Computed values

At the r2SCAN meta-GGA level, orthorhombic KCu₂TaSe₄ in Ama2 shows an average volume per atom of 26.3 Å³/atom. In the lab, it shows a volume of 25.52 Å³/atom (diffraction). According to r²SCAN+rVV10, defect chalcopyrite ZnGa₂S₄ has an average volume per atom of 20.6 Å³/atom.